Computed values

ordered Hf0.5Zr0.5 in P-6m2 by DFT (r2SCAN) (remark: −3.08 eV on another face) -> E_ads(F) from r2SCAN -2.595 eV
BaSiN2 in Cmce by r2SCAN+rVV10 -> volume per atom 15.1 Å³/atom; vs measured: volume = 15.09 Å³/atom (150 K, diffraction)
U3NbC4 in Pm-3m by optB86b-vdW -> magnetic moment per atom 0.00 μB/atom
YZr2N3 in C2/m by DFT (r2SCAN) -> density 6.79 g/cm^3, cohesive energy 6.93 eV atom⁻¹, DOS(E_F) 0.26 per eV per atom
PtCu in P4/mmm by DFT (r2SCAN) -> magnetic moment per atom 0.00 μB/atom
LaZrN2 in R-3m by r2SCAN+rVV10 -> elastic shear modulus 120 GPa, Young modulus 299 GPa
LuBi17Sc6O36 in P1 by r2SCANh -> computed energy gap including spin-orbit interaction 3.25 eV, density 7.99 g/cm^3, E_hull (compound itself excluded from the hull) 70 meV atom⁻¹
Zr3Ge2 in P4/mbm by DFT (r2SCAN) -> volume per atom 19.5 Å³/atom
LuBi12Sc11O48 in C2 by r2SCANh -> computed energy gap including spin-orbit interaction 2.52 eV, density 7.25 g/cm^3, E_hull (compound itself excluded from the hull) 28 meV atom⁻¹
BaPb2(SO4)3 in P1, (011) surface by DFT (r2SCAN) -> surface energy γ 0.32 J/m²
ScVO3 in Pnma by r2SCAN+U -> density 4.62 g/cm^3, E_hull (compound itself excluded from the hull) 35 meV atom⁻¹
Nb7Zn6 in R-3m by DFT (r2SCAN) -> density 8.35 g/cm^3, E_hull (compound itself excluded from the hull) 45 meV atom⁻¹, cohesive energy 4.27 eV atom⁻¹, DOS(E_F) 0.39 per eV per atom
Ti5Zn2Al in P4/mmm by DFT (r2SCAN) (remark: the magnetic order is undecided) -> site magnetic moment (max.) 0.73 μ_B, magnetization 0.08 T, abs((N_↑ − N_↓)/(N_↑ + N_↓)) at E_F 7 %
MgAu7 in Fm-3m by r2SCAN+rVV10 -> magnetic moment per atom 0.00 μB/atom
Pd2SnTe in P-6m2 by r2SCAN+rVV10 -> density 9.24 g/cm^3, E_hull (compound itself excluded from the hull) 14 meV atom⁻¹, cohesive energy 4.18 eV atom⁻¹, DOS(E_F) 0.33 per eV per atom
Zr2SeS2 in C2/m by DFT (r2SCAN) -> volume per atom 21.5 Å³/atom
SrPd5Sn3 in Cmcm by DFT (r2SCAN) -> E_form -0.60 eV atom⁻¹
Lu17Al6VO36(001) surface in P1 by DFT (r2SCAN) -> surface energy γ 1.51 J/m²
BaCuSb in P63/mmc by r2SCAN+rVV10 -> density 6.22 g/cm^3, E_hull (compound itself excluded from the hull) -22 meV atom⁻¹, cohesive energy 3.89 eV atom⁻¹, DOS(E_F) 0.06 per eV per atom
Cu2HgSiTe4 in I-4 by r2SCAN+rVV10 -> computed bandgap 0.52 eV
BaMnF5 in P212121 by r2SCAN+rVV10 -> density 4.93 g/cm^3, E_hull (compound itself excluded from the hull) -36 meV atom⁻¹, cohesive energy 4.97 eV atom⁻¹
ScHf6N8 in Fm-3m by DFT (r2SCAN) -> volume per atom 12.0 Å³/atom
ordered GeTe0.5Se0.5 in Cm, without spin polarization by DFT (r2SCAN) -> E_form -0.09 eV atom⁻¹
InAlO2 in R-3m by DFT (PBEsol) -> computed bandgap 0.00 eV